PBE run on B2 IrAl, pressure: 5 GPa finished: cell volume per atom = 13.4 Å3/atom
rev-vdW-DF2 run on potassium tantalate (Pm-3m) finished: calculated lowest direct bandgap = 2.885 eV; vs measured: smallest direct gap = 4.35 eV (single crystal, spectroscopic ellipsometry)
rev-vdW-DF2 run on B2 TiOs (remark: doubtful) finished: Fermi velocity averaged over the Fermi surface = 6.805 10⁵ m/s
PBEsol run on tantalum niobium carbide (TaNb₂C₃) (P-3m1) finished: length of lattice vector a = 3.144 angstrom, cell parameter along the c axis = 7.706 angstrom, volumetric mass density = 10.14 g cm⁻³, mean nearest-neighbour distance = 2.216 angstrom
LDA run on molybdenum ruthenium silicide (MoRuSi) (F-43m) finished: calculated E_g = 0.00 eV
r²SCAN run on barium aluminum germanide (BaAlGe) (P-6m2) finished: B_0 = 48 GPa
PBEsol run on Pt-K compound PtK₂ (Fm-3m) finished: cell volume per atom = 35.0 Å3/atom
PBEsol run on tantalum titanium carbide (TaTiC) (R3m) finished: E_form = -0.63 eV per atom
MS2 run on Si₄GeC₃ (P-43m) (remark: doubtful) finished: density of electronic states g(E) within roughly 0.4 eV on either side of the Fermi level = 0.087 states/eV per atom
PBEsol run on thallium bismuth sulfide (R-3m) finished: calculated lowest direct bandgap = 0.161 eV; vs measured: band gap = 0.4 eV
LDA run on potassium fluoride (Fm-3m) finished: cell volume per atom = 17.2 Å3/atom; vs measured: volume = 19.11 Å³/atom (diffraction)
PBEsol run on cristobalite-type germanium dioxide (P4₁2₁2) finished: B_0 = 20 GPa; vs measured: GeO2 (rutile, P42/mnm): bulk modulus = 257.6 GPa (ultrasonics)
modified Tersoff (force field) run on hexagonal diamond silicon, uniaxial strain ε = +1.5% along [11-20] finished: cell volume per atom = 20.2 Å3/atom; vs measured: unstrained Si (Fd-3m): volume = 20.02 Å³/atom (298 K, diffraction)
PBEsol0 run on CsCaH3 (Pm-3m) finished: calculated E_g = 4.75 eV
r²SCAN run on lithium iodide (P6₃mc), shear strain of +1.5% between the [11-20] and [0001] directions finished: E_strain = 0.252 meV atom⁻¹, shear stress τ = 0.107 GPa
PBE run on gold finished: cell volume per atom = 18.2 Å3/atom; vs measured: volume = 16.96 Å³/atom (diffraction)
PBEsol run on rock-salt tantalum carbide (Fm-3m) finished: cell volume per atom = 10.9 Å3/atom; vs measured: volume = 11.04 Å³/atom (diffraction)
PBE run on rutile tin dioxide, (001) in-plane biaxial strain of -1.5% finished: hole conductivity effective mass (directional harmonic mean) = 1.458 m_0
PBEsol run on Sc3AlN4 (I4/mmm) (remark: doubtful) finished: lowest optical phonon frequency at Γ (imaginary shown as negative) = 91.78 cm⁻¹
PET-OMAD-S (machine-learned potential) run on chalcopyrite copper indium telluride, pressure: 1.5 GPa finished: B_0 = 56 GPa; vs measured: CuInTe2 (chalcopyrite, I-42d) at ambient pressure: bulk modulus = 45.4 GPa
MS2 run on titanium vanadium carbide (TiVC₂) (R-3m) finished: calculated E_g = 0.00 eV
PBE run on hexagonal vanadium diboride finished: density of electronic states g(E) within roughly 0.4 eV on either side of the Fermi level = 0.407 states/eV per atom
RPBE run on ordered Hf₀.₅Zr₀.₂₅Ti₀.₂₅N (I-4m2) finished: E_form = -1.54 eV per atom
r²SCAN run on LaRh2B2C (I4/mmm), on the lattice of LaNi2B2C finished: mean nearest-neighbour distance = 1.884 angstrom, ⟨d⟩ from the Rh site to its 4 NNs = 2.131 angstrom